DFT results

Formula	Symmetry	Case	Theory	Remark	Result	experimental value
Al5In2As7	R3m, No. 160	Pb_In defect (site 1 of 2), 1 out of 6	r2SCAN+rVV10	doubtful: it includes the strain energy of another functional's geometry	substitution energy 1.71 eV	-
Cu2CaBaSi2	P-3m1, No. 164	neutral Va_Ca defect, supercell size: 24 atoms	HSE	doubtful: the average over energy may be far from the value at the Fermi level itself, and can even change the other way	average DOS within approximately ±0.4 eV of the Fermi level 0.484 states/eV per atom	-
Al3Cu2Sc	P6/mmm, No. 191	-	mBEEF	-	average DOS within approximately ±0.4 eV of the Fermi level 0.284 states/eV per atom	-
(1 1 0)-oriented SnFeRuZr surface	F-43m, No. 216	t_film = 6.7 Å	r2SCAN+rVV10	doubtful: it includes the strain energy of another functional's geometry	surface energy γ 1.98 J m⁻²	-
Rb4HCl3	Cmmm, No. 65	S_Cl defect (site 1 of 2), 1 out of 12	r²SCAN	-	lattice parameter along the a axis 9.156 Å; unit cell dimension b 13.04 Å; unit-cell parameter c 4.644 Å; mean distance between the dopant and its 6 nearest neighbours 3.386 Å; lattice volume change on a per-atom basis 0.529 %	-
Pd2Co3Fe2	C2/m, No. 12	-	GGA-PBEsol	-	bulk elastic modulus 211 GPa	-
(10-11)-oriented Co7Ti6 surface	R-3m, No. 166	t_film = 12.1 Å	r²SCAN	doubtful	workfunction 4.02 eV	-
HfGa2MgO6	R3, No. 146	-	HSE	-	lattice parameter along the a axis 5.128 Å; unit-cell parameter c 13.79 Å; density 6.952 g/cm^3; mean nearest-neighbour (NN) spacing 1.947 Å; Ga–neighbour distance averaged over the 6 closest atoms 2.024 Å	-
Sr2AlNbO6	I4/m	neutral Sr vacancy, 40-atom cell, from the pure elements	SevenNet-l3i5 (machine-learned potential)	-	formation energy 8.03 eV	-
(1 0 0)-oriented Pd2SrSi2 surface	I4/mmm, No. 139	t_film = 6.4 Å	HSE	-	computed band-gap energy 0.00 eV	-
Ag4PdSr	F-43m, No. 216	La_Sr defect, 1 out of 4	r²SCAN	-	substitution energy -0.72 eV	-
SnAuZr4C2	P-6m2, No. 187	Pt_Au defect, 1 out of 4	MS-PBEl	-	average DOS within approximately ±0.4 eV of the Fermi level 0.502 states/eV per atom	-
MgPt3	Pm-3m	(111) surface, 11.3 Å film	r2SCAN+SOC	-	workfunction 4.87 eV	-
V2ZrO7	Pa-3, No. 205	Br_O defect (next to 1 V), 1 out of 28	r²SCAN	-	substitution energy 2.61 eV	-
Sn2GeSi9	P3m1, No. 156	neutral Va_Sn defect (next to 3 Ge and 1 Si), supercell size: 48 atoms	DFT-LDA	-	average DOS within approximately ±0.4 eV of the Fermi level 0.177 states/eV per atom	-
YScO3	R-3	(10-11) surface, 9.1 Å film	r²SCAN	-	ionization potential (IP) 4.70 eV	-
(1 0 0)-oriented In2CuAgTe4 surface	I-42m, No. 121	t_film = 12.6 Å	GGA-PBEsol	-	computed minimum direct band gap 0.286 eV	-
NiNb	P4/mmm, No. 123	-	GGA-PBEsol	-	ΔEf -0.17 eV/atom	NiNb (phase not stated): formation enthalpy -45.2 kJ/mol
PtZrS2Se2	P-3m1, No. 164	As_Se defect, 1 out of 8	r2SCAN+D3(BJ)	-	substitution energy 0.97 eV	-
CuSr2Ba2	P4/mmm, No. 123	-	PET-OMAD-S (machine-learned potential)	-	elastic modulus C44 10.91 GPa; Poisson's ratio (Hill) 0.203	-
wolframite NbInO4	-	P_O defect (next to 1 Nb), 1 out of 16	GGA-PBEsol	-	total spin magnetic moment of the cell 1 μB; maximum site-projected spin moment 0.392 μB	-
Pt3NiTa8	P422, No. 89	-	GGA-PBEsol	-	average DOS within approximately ±0.4 eV of the Fermi level 0.780 states/eV per atom; GH 105.4 GPa; E_Hill 277.0 GPa; maximum phonon frequency at Γ (simulation cell) 311.2 cm^-1; ΔE_mix vs. I4/mcm Ta2Ni and I4/mcm Ta2Pt -0.618 meV atom⁻¹; Poisson's ratio (Hill) 0.314	-
Ca2V2O7	C2/m	(110) surface, 5.6 Å film	HSE	-	computed band-gap energy 4.92 eV	bulk Ca2V2O7 (P-1): band gap 2.67 eV (powder, UV-visible absorption edge)
LiPtCaSr	Cm, No. 8	-	PET-OMat-S (machine-learned potential)	-	ΔEf -0.51 eV/atom	-
MoWSSe3	P-6m2, No. 187	neutral Se_W defect (next to 6 S), supercell size: 36 atoms	r2SCAN+D3(BJ)	-	average outward movement of the atoms coordinating the defect site 0.133 Å; largest displacement magnitude among host-lattice atoms 0.184 Å	-
AuPdTi6	Pm-3, No. 200	neutral Va_Ti defect, 32-atom simulation cell, with respect to the elemental phases	PET-MAD-S 1.6 (machine-learned potential)	-	formation energy 2.39 eV	-
ScHf3As2	P-4m2, No. 115	-	r²SCAN	-	atomic volume 18.8 Å3/atom	-
RhIr	Pmmn, No. 59	neutral Va_Rh defect, in the iridium-rich limit, using a cell of 32 atoms	GGA-PBEsol	-	formation energy 1.94 eV	-
SrSb2	P21/m, No. 11	-	EV93	-	computed band-gap energy 0.00 eV	-
Ba6As4BiSb	P31m, No. 157	-	GGA-PBEsol	-	atomic volume 37.8 Å3/atom	-
ZnPb3STe2Se	Pm, No. 6	-	HSE	-	me* 0.26 m_0	-
Pt3V	Pm-3m, No. 221	Mg_Pt defect, 8.33% Mg-doped	GGA-PBEsol	-	lattice parameter along the a axis 3.877 Å; mean distance between the dopant and its 12 nearest neighbours 2.755 Å; lattice volume change on a per-atom basis 0.610 %	-